DFT results

iron [Fm-3m, no. 225], up-up-down-down antiferromagnetic order by DFT (PBEsol) -> volume 10.2 Å³/atom; vs experiment: Fe (Im-3m): volume 11.84 Å³/atom (diffraction)